Computed values

GGA-PBEsol run on Tb2HgTl3 (space group Cmmm) finished: full-QHA αV/3 at 300 K (PBEsol) = 21.7 ×10⁻⁶ K⁻¹, fraction of the positive contribution to thermal expansion canceled by modes with negative Grüneisen parameters at 300 K (PBEsol) = 0.0 %
HSE run on SbOBr (antimonyl bromide) (space group Pmn2₁) finished: calculated E_gap = 2.71 eV
r²SCAN run on K₂Li₂TiSe₄ (space group P2/c) finished: density ρ = 3.20 g/cc, energy above the lowest-energy combination of other phases = -21 meV atom⁻¹, cohesive energy = 3.65 eV per atom
r²SCAN run on NdScNiAs₂ (space group P6₃mc) finished: density ρ = 6.66 g/cc, energy above the lowest-energy combination of other phases = -19 meV atom⁻¹, density of states at the Fermi level = 0.07 per eV per atom
GGA-PBEsol run on SnSb₂ (space group P3̄m1), wavelength: 300, thickness: 10 finished: CIE 1976 colour parameter b* = 0.00, chroma C* = 0.00, solar absorptivity of a planar surface = 8 %, visible light transmittance of a film 10 nm thick = 20 %, hyperbolic bandwidth = 0.00 eV, polarization-dependent reflectance difference (300 nm) = 1 points
a learned potential, at 300 K with vibrations, on a structure that the potential relaxed and DFT didn't run on Dy₃Rh₂PdBi₃ (space group P6̄2m) finished: vibrationally corrected equilibrium volume at 300 K (machine learning interatomic potential) = 22.44 Å^3/atom
r²SCAN run on Cu₃VO₄ (copper(I) orthovanadate) (space group Pmn2₁) finished: calculated E_gap = 1.06 eV [observed: Cu3VO4 (I-42m): optical gap 1.17 eV (roughly, at an unstated temperature, by diffuse reflectance, on a powder)]
DFT-LDA run on TlTeO₂F (space group Cm) finished: density ρ = 7.46 g/cc
r²SCAN+rVV10 run on Cs₂LiCeCl₆ (space group Fm3̄m) (remark: the magnetic order is undecided) finished: largest site-resolved magnetic moment = 0.98 μ_B, μ_0M_s = 0.04 T, energy gain of the FM state over the most stable alternative spin configuration = 0.0 meV per magnetic atom
HSE run on α-tin(II) tungstate finished: calculated minimum direct energy gap = 2.00 eV, bandgap calculated with spin–orbit coupling (SOC) = 1.89 eV [observed: band gap 1.7 eV (α (orthorhombic), indirect, approximate); SnWO4 (β (cubic), P213): band gap 2.7 eV (direct, approximate)]
HSE run on LiReO4 (space group F-43m) finished: calculated minimum direct energy gap = 6.15 eV
r²SCAN run on Mo₃AlSi₅ (space group C2) finished: average volume per atom = 13.6 Å^3/atom
r²SCAN run on VO2(ClO2) (space group C2) finished: average volume per atom = 13.8 Å^3/atom
r²SCAN run on Y(CO3)(OH) (space group Amm2) finished: average volume per atom = 13.0 Å^3/atom
r²SCAN run on K₂Na₂Au (space group P4/nmm), spin-unpolarized finished: calculated E_gap = 0.00 eV
r²SCAN run on Ca₃Sc₂Si₃O₁₂ (calcium scandium silicate) (space group Ia3̄d) finished: enthalpy of formation = -3.46 eV per atom